Simulation summary

formula & space group & system & functional & cell volume per atom [Å3/atom] & experiment \\
\hline
MgRu$_{2}$ & Fd$\bar{3}$m, No. 227 & - & PW91 & 16 & - \\
KSe3Br & R3m & - & PBEsol+D3(BJ) & 31 & - \\
zinc blende ZnS & F$\bar{4}$3m, No. 216 & at 4.5 gigapascals & r²SCAN+D3(BJ) & 18 & ZnS (F-43m) at ambient pressure: volume = 20.51 Å³/atom (diffraction) \\
NaCl-type LaSb & - & - & r2SCAN meta-GGA & 35 & volume = 33.93 Å³/atom (diffraction) \\